When SnSe (Pnma) is measured, the smallest direct gap is 1.3 eV. orthorhombic tin selenide (space group Pnma, #62) was studied in LAK, where its calculated Eg (direct) equals 1.73 eV. In experiments on ScAlO3 (Pnma), a = 5.232, b = 7.204, c = 4.937 Å (diffraction, on the paper's own axes). Within BLYP, scandium aluminate perovskite (space group Pnma, #62) is found to have a length of lattice vector a of 5.283 angstrom, a length of lattice vector b of 7.381 angstrom and a cell parameter along the c axis of 5.003 angstrom. Rb₅Li₆B₁₁O₂₂ (space group C2, #5) was studied in HSE06 hybrid DFT, where its E_f equals -2.42 eV per atom. As measured, NaCl (Fm-3m) has a highest zone-centre phonon of 164 cm⁻¹ (film, far-infrared transmission). rock-salt NaCl (space group Fm-3m) was studied in SCAN (remark: without LO-TO splitting), where its highest-frequency Γ mode without LO–TO splitting equals 179 1/cm. As measured, K2S (Fm-3m) has a formation enthalpy of -380.6 kJ/mol, or -1.315 eV/atom (powder, 298.15 K, National Bureau of Standards selected value from evaluated thermochemical measurements). K2S (space group Fm-3m) was studied in HSE06 hybrid DFT, where its E_f equals -1.15 eV per atom. Within RPBE, tetragonal rubidium dihydrogen phosphate is found to have a calculated Eg (direct) of 5.31 eV. As measured, AgAuTe4 (P2/c) has a highest zone-centre phonon of 158 cm⁻¹ (300 K, polarized Raman). Within r2SCAN+rVV10, harmonic, AgAuTe₄ (space group P2/c, #13) (remark: without LO-TO splitting) is found to have a highest-frequency Γ mode without LO–TO splitting of 172 1/cm. As measured, EuAuSb (P63/mmc) has a = 4.669, c = 8.486 Å (Ni2In type, powder, X-ray diffraction). EuAuSb (space group P63/mmc) was studied in DFT (PBEsol), where its length of lattice vector a equals 4.666 angstrom and its cell parameter along the c axis equals 8.066 angstrom. Within LC-ωPBE, Ba₃InS₄Cl (space group I4/mcm, #140) (after r2SCAN+rVV10 structural relaxation) is found to have a calculated Eg (direct) of 9.10 eV. In the lab, W (Im-3m) shows a volume of 15.85 Å³/atom (diffraction). Within PBEsol, at 300 K with vibrations, on the crystal relaxed again in that, bcc tungsten is found to have a volume of 15.8 Å³ per atom. Within DFT (PBE), skutterudite CeFe₄P₁₂ is found to have an E_f of -0.68 eV per atom. Within AM05, Bi₆Cu₃S₁₀I (space group Pnma, #62) is found to have a calculated Eg (direct) of 0.57 eV. Measurements on K2Mg(CO3)2 (R-3m) find a = 5.155, c = 17.31 Å (298 K, synchrotron powder XRD). potassium magnesium carbonate (space group R-3m, #166) was studied in DFT-LDA, where its length of lattice vector a equals 5.085 angstrom and its cell parameter along the c axis equals 16.564 angstrom. As measured, PrH2 (Fm-3m) has a = 5.516 Å (fluorite, 298 K). cubic praseodymium dihydride was studied in revPBE, where its length of lattice vector a equals 5.593 angstrom. PbFeO(BO₃) (space group Pnma, #62) was studied in optB88-vdW, Reuss's bound, as under hydrostatic pressure, where its bulk modulus B0 equals 67 GPa. Within HSEsol, VCl3 (space group R-3) is found to have a total magnetic moment per atom of 0.50 Bohr magnetons per atom. In experiments on NbBr5 (phase not stated), the band gap is 2.0 eV. niobium pentabromide (space group P-1, #2) (after r2SCAN+rVV10 structural relaxation) was studied in HSE06 with spin-orbit coupling, where its calculated VBM–CBM gap equals 2.27 eV. As measured, Co2TiSn (Fm-3m) has a volume of 13.96 Å³/atom (diffraction). Within revPBE, full-Heusler Co₂TiSn is found to have a volume of 14.4 Å³ per atom. In the lab, Si2ON2 (Cmc21) shows a = 8.872, b = 5.492, c = 4.849 Å (diffraction, on the paper's own axes). sinoite (disilicon dinitride oxide) was studied in PBE+D3, where its length of lattice vector a equals 8.909 angstrom, its length of lattice vector b equals 5.494 angstrom and its cell parameter along the c axis equals 4.861 angstrom. Measurements on Li2Se (Fm-3m) find a = 6.02 Å (anti-fluorite, 298 K). antifluorite Li2Se (space group Fm-3m) was studied in HSEsol, where its length of lattice vector a equals 5.939 angstrom. Within PBE+D3, LiBa4Ta3O12 (space group P63mc) is found to have an electronic dielectric constant of 4.68. Experimentally, GdFeO3 (Pnma) has a highest zone-centre phonon of 640.5 cm⁻¹ (powder, 80 K, Raman). Within B3LYP, orthorhombic gadolinium orthoferrite (remark: without LO-TO splitting) is found to have a highest-frequency Γ mode without LO–TO splitting of 632 1/cm. In the lab, Ce3Al (P63/mmc) shows a = 7.04, c = 5.451 Å (α, hexagonal). Ce3Al (space group P63/mmc) was studied in B3LYP, where its length of lattice vector a equals 7.289 angstrom and its cell parameter along the c axis equals 5.492 angstrom. In the lab, NiS (R3m) shows a = 9.616, c = 3.152 Å (millerite). Within DFT (PBE), millerite (nickel(II) sulfide) (space group R3m, #160) is found to have a length of lattice vector a of 9.571 angstrom and a cell parameter along the c axis of 3.145 angstrom. Within r2SCAN meta-GGA, α-rhodium(III) oxide is found to have a cohesive energy (Ec) of 4.75 eV per atom. Measurements on Tl3VS4 (I-43m) find a = 7.51 Å. thallium vanadium sulfide (space group I-43m, #217) was studied in DFT (PBE), where its length of lattice vector a equals 7.679 angstrom. cubic double perovskite Ba₂YbTaO₆ was studied in r2SCANh, where its total magnetic moment per atom equals 0.10 Bohr magnetons per atom. Heusler Ni₂ZrSn was studied in B3LYP, where its E_f equals -0.51 eV per atom. When PbCu2O2 (C2/c) is measured, the volume is 15.08 Å³/atom (diffraction). PbCu2O2 (space group C2/c) was studied in HSE06 hybrid DFT, where its volume equals 15.5 Å³ per atom. Experiment gives PbSe (Fm-3m) a band gap of 0.27 eV (halite). Within G0W0@PBE, rock-salt lead selenide (after r2SCAN+rVV10 structural relaxation) is found to have a calculated VBM–CBM gap of 0.73 eV. Measurements on Na2Ti6O13 (C2/m) find a band gap of 3.5 eV (powder). Within vdW-DF2, sodium hexatitanate (space group C2/m, #12) is found to have a calculated Eg (direct) of 2.83 eV. rock-salt CrN (space group Fm-3m) was studied in LAK, where its TO(Γ) frequency equals 413 1/cm.